Within r2SCAN+U, LuCu6Ta7O22 (P-1) is found to have a mean atomic volume of 12.0 Å3/atom.

Within r2SCAN, B2GaLaO6(10-14) (#148) is found to have a valence band maximum below the vacuum level of 6.51 eV.

Within r2SCAN, AlBiO6Te (#163) (temperature: 300) is found to have a κL along c at 300 K (r2SCAN-BTE) of 5.09 W/m·K.

CGaNSi (#156) was studied in r2SCAN, where its calculated minimum vertical gap between the valence and conduction bands equals 3.34 eV.

Be2HP (#166) was studied in r2SCAN+rVV10, where its calculated energy band gap equals 1.87 eV.

Within r2SCAN, BaGa2La2O8Pb (#4) is found to have a mass density of 6.86 g/cc, an E_hull (compound itself excluded from the hull) of 21 meV per atom and a cohesive energy of the solid of 5.66 eV atom⁻¹.

Within r2SCAN, Co6MgSi6 (#191) is found to have a B0 of 204 GPa.

InSbSe (#6) was studied in r2SCAN+rVV10, where its magnetic moment per atom equals 0.00 μ_B/atom.

BaNNbO2 (#99) was studied in HSE06, where its magnetic moment per atom equals 0.00 μ_B/atom.

BaBi4K3O12 (#229) was studied in r2SCAN+rVV10, from the optical spectrum, where its Drude plasma energy ħω_p equals 3.16 eV.

LiBiSe2 (P3m1) was studied in r2SCAN+rVV10, where its ΔHf equals -0.81 eV atom⁻¹.

N6YZr4 (#63) was studied in r2SCAN, Reuss's bound at 300 K, where its BR (300 K, r2SCAN) equals 206.5 GPa.

O3RaSi (#2) was studied in DD-r2SCANH with spin-orbit coupling, where its calculated energy band gap equals 7.22 eV.

Within r2SCAN, CsO3W (#221) is found to have a mean atomic volume of 13.3 Å3/atom.

CsLuO2 (#14) (temperature: 300) was studied in Boltzmann equation in PET-MAD, on a structure that the potential relaxed and DFT didn't, where its orientationally averaged κph at T = 300 K from the BTE with MLIP force constants equals 2.04 W/m·K, its largest principal value of the lattice thermal conductivity tensor at 300 K (machine learning interatomic potential, phonon BTE) equals 3.23 W/m·K, its lattice thermal conductivity along the least conductive direction at 300 K (BTE, machine-learned potential) equals 1.30 W/m·K, its lattice thermal conductivity anisotropy ratio κ_max/κ_min at 300 K (BTE, machine-learned potential) equals 2.48, its mean phonon thermal conductivity κph at 300 K for isotopically pure material (Boltzmann transport, machine-learned force field) equals 2.04 W/m·K and its mean relative phonon linewidth at 300 K (BTE, machine-learning potential) equals 3.10 %.

Within r2SCAN, Li2BaGa2O2N2 (P42/m) is found to have a modulus of rigidity of 67 GPa and a modulus of elasticity of 167 GPa.

Within r2SCAN, Al10BeO16 (#160) is found to have a mass density of 3.68 g/cc, an E_hull (compound itself excluded from the hull) of 53 meV per atom and a cohesive energy of the solid of 6.39 eV atom⁻¹.

Within r2SCAN+rVV10, Sr2LaO3 (Immm) is found to have an optical transmission window width above the lowest-energy plasmon of 2.89 eV, a bandwidth of hyperbolic dispersion of 0.00 eV, a C* of 53, a lightness index L* of 42, an a* value of 44 and a color coordinate b* of 30.

K4Sr28Sn11Bi28 (P23) (temperature: 300) was studied in r2SCAN+rVV10, where its lattice thermal conductivity along the most conductive direction at 300 K (BTE, r2SCAN) equals 0.29 W/m·K, its isotopically pure average lattice thermal conductivity at 300 K (r2SCAN, BTE) equals 0.29 W/m·K, its Γ_4ph/Γ_total of heat-carrying phonons at 300 K (r2SCAN, BTE) equals 8.6 %, its κ-weighted median phonon MFP (r2SCAN, BTE, 300 K) equals 19.3 nm, its lattice thermal conductivity κa at 300 K from r2SCAN BTE calculations equals 0.29 W/m·K and its κ_lat,b (300 K, BTE, r2SCAN) equals 0.29 W/m·K.

OsPtRe8 (#11) was studied in r2SCAN, where its B0 equals 382 GPa.

BaFeO3 (#194) was studied in r2SCAN, where its maximum on-site magnetic moment equals 3.17 Bohr magnetons, its saturation magnetic polarisation Js equals 0.00 T, its magnitude of the spin polarisation P at the Fermi energy equals 0.00 % and its energetic preference for ferromagnetism over the lowest-lying alternative ordering equals -27 meV per magnetic atom. Experiment gives BaFeO3 (cubic perovskite, Pm-3m) a saturation moment per atom of 0.7 μB (powder, in a saturating field, magnetisation).

BeIr3Ru2 (#123) was studied in r2SCAN, where its mass density equals 17.00 g/cc, its E_hull (compound itself excluded from the hull) equals 33 meV per atom, its cohesive energy of the solid equals 6.49 eV atom⁻¹ and its D(EF) equals 0.71 per eV per atom.

Within MPB, on r2SCAN with the gap of HSE06, BaBe3O4 (#190) is found to have a short-wavelength limit of anomalous group-velocity dispersion in a waveguide of 564 nm.

Lu5N4Y (#164) was studied in r2SCAN, where its mass density equals 10.15 g/cc, its E_hull (compound itself excluded from the hull) equals 48 meV per atom, its cohesive energy of the solid equals 6.10 eV atom⁻¹ and its D(EF) equals 0.29 per eV per atom.